Calculated properties

Crystal; Space group; Case; experiment; Method; Remark; Result
GeSiCSn; Pmn2_1, No. 31; -; -; PBEsol; -; "a-axis lattice constant 3.100 Å; lattice parameter b 8.588 Å; c-axis length 5.049 Å; mass per unit volume 5.719 g/cm^3; mean nearest-neighbour (NN) spacing 2.140 Å; shortest Si–neighbor distance in the first coordination shell 1.862 Å"
tetragonal CoLa2O4; I4/mmm, No. 139; -2% biaxial strain in the (110) plane; -; PBE; -; "a-axis lattice constant 3.828 Å; c-axis length 12.58 Å; mass per unit volume 7.225 g/cm^3; mean nearest-neighbour (NN) spacing 2.125 Å; shortest La–neighbor distance in the first coordination shell 2.319 Å; distance from La to its farthest first-shell neighbor 2.813 Å"
AlGa2PAs2; P3m1, No. 156; +0.5% biaxial strain in the (0001) plane; -; LDA; -; computed band-gap energy 0.59 eV
thorium oxide ThO2; Fm-3m, No. 225; +2% biaxial strain in the (001) plane; unstrained ThO2 (Fm-3m): electronic permittivity = 4.7 (295 K, infrared ellipsometry), refractive index = 2.17 (at 589 nm); r2SCAN+D3(BJ)-ATM; -; "softest optical mode frequency at q = 0 (negative if unstable) 248.3 cm⁻¹; average ε_∞ 4.504; orientationally averaged refractive index in the long-wavelength limit 2.122; n_e − n_o -0.033"
intermetallic CoIr; P4mm, No. 99; -; -; PBE; -; total magnetic moment per atom 0.82 μB per atom
platinum cobalt silicide PtCo2Si6; Immm, No. 71; -; -; RPBE; -; computed band-gap energy 0.00 eV
antiperovskite Rh3ErC; -; -; -; r2SCAN; -; volume 14.1 A^3/atom
tantalum tungsten molybdenum nitride TaW2Mo3N6; P3m1, No. 156; -; -; PET-OMAD-S (machine-learned potential); -; formation energy -0.36 eV per atom
InAlO3; Imma; -; -; PBEsol; without LO-TO splitting; ω_max(Γ) 715 cm⁻¹
InNbC2; P63mc; -; -; PET-OMAD-S (machine-learned potential); without LO-TO splitting; ω_max(Γ) 805 cm⁻¹
InAlPAs; R3m; +3% biaxial strain in the (0001) plane; -; GFN1-xTB (tight binding); -; softest optical mode frequency at q = 0 (negative if unstable) 23.96 cm⁻¹
rock-salt TaC; -; -2.4% biaxial strain in the (001) plane; -; PET-OMAD-S (machine-learned potential); -; softest optical mode frequency at q = 0 (negative if unstable) 517.4 cm⁻¹
cobalt tin fluoride CoSnF6; Fm-3m, No. 225; -; -; r2SCAN; doubtful: the run may have ended in a false, metastable or unconverged electronic or spin state; mean density of states in a window of roughly ±0.2 eV centred on E_F 1.034 states/eV per atom
barium zirconium titanium oxide Ba2ZrTiO6; P4/mmm, No. 123; -2.4% biaxial strain in the (110) plane; -; PBE; -; avg. in-plane stress (+ = tension) -8.629 GPa
Sb2Te3; -; two-dimensional crystal, +0.8% uniaxial strain along a shortest lattice vector; -; PBE; -; "mean nearest-neighbour (NN) spacing 3.052 Å; distance between the outermost atomic planes 7.388 Å; shortest Te–neighbor distance in the first coordination shell 3.017 Å; distance from Te to its farthest first-shell neighbor 3.195 Å; lateral strain ε_lat (in-plane) -0.202 %"
Al2B4N3P3; Cm, No. 8; -3% biaxial strain in the (001) plane; -; PBE+D3(BJ); -; volume 12.1 A^3/atom